First-principles data

1. rhombohedral Sr2Be2Al2O7 [R-3m, rhombohedral]: r2SCAN+rVV10 (remark: without LO-TO splitting) maximum zone-center phonon frequency (no LO-TO splitting) 1069 cm⁻¹
2. orthorhombic Na2LiMnF5 [Ima2, orthorhombic]: r2SCAN+U (remark: without LO-TO splitting) maximum zone-center phonon frequency (no LO-TO splitting) 520 cm⁻¹
3. monoclinic gallium vanadate [Pc, monoclinic]: r2SCAN meta-GGA (remark: without LO-TO splitting) maximum zone-center phonon frequency (no LO-TO splitting) 1015 cm⁻¹
4. monoclinic zinc tungstate: r2SCANh (remark: without LO-TO splitting) maximum zone-center phonon frequency (no LO-TO splitting) 923 cm⁻¹; vs observed: highest zone-centre phonon 906.9 cm⁻¹ (wolframite, 298 K, highest Raman-active mode, Ag; infrared modes not listed, Raman spectroscopy)
5. cubic Na3(CN2)(N3) [Pm-3m, cubic]: r2SCAN meta-GGA (remark: without LO-TO splitting) maximum zone-center phonon frequency (no LO-TO splitting) 2107 cm⁻¹
6. alpha-vanadium(V) oxide: r2SCAN+U (remark: without LO-TO splitting) maximum zone-center phonon frequency (no LO-TO splitting) 1054 cm⁻¹; vs observed: highest zone-centre phonon 996 cm⁻¹ (layered V2O5 (PDF 41-1426), powder, operando Raman spectroscopy)
7. monoclinic K2Hf3O6(O2) [P2_1/m, monoclinic]: r2SCAN0 (remark: without LO-TO splitting) maximum zone-center phonon frequency (no LO-TO splitting) 1011 cm⁻¹
8. Bi2Si2O7 [Fd-3m]: HSE06 hybrid DFT (remark: without LO-TO splitting) maximum zone-center phonon frequency (no LO-TO splitting) 710 cm⁻¹
9. AgAuICl [Cc]: HSEsol (remark: without LO-TO splitting) maximum zone-center phonon frequency (no LO-TO splitting) 313 cm⁻¹
10. orthorhombic InGeP [Pmn2_1, orthorhombic]: r2SCAN+rVV10 (remark: without LO-TO splitting) maximum zone-center phonon frequency (no LO-TO splitting) 363 cm⁻¹
11. hexagonal ScNb3O6 [P6_322, hexagonal]: r2SCAN meta-GGA (remark: without LO-TO splitting) maximum zone-center phonon frequency (no LO-TO splitting) 711 cm⁻¹
12. In4Sn2RuSi2O9 [I4/mmm]: r2SCANh (remark: without LO-TO splitting) maximum zone-center phonon frequency (no LO-TO splitting) 868 cm⁻¹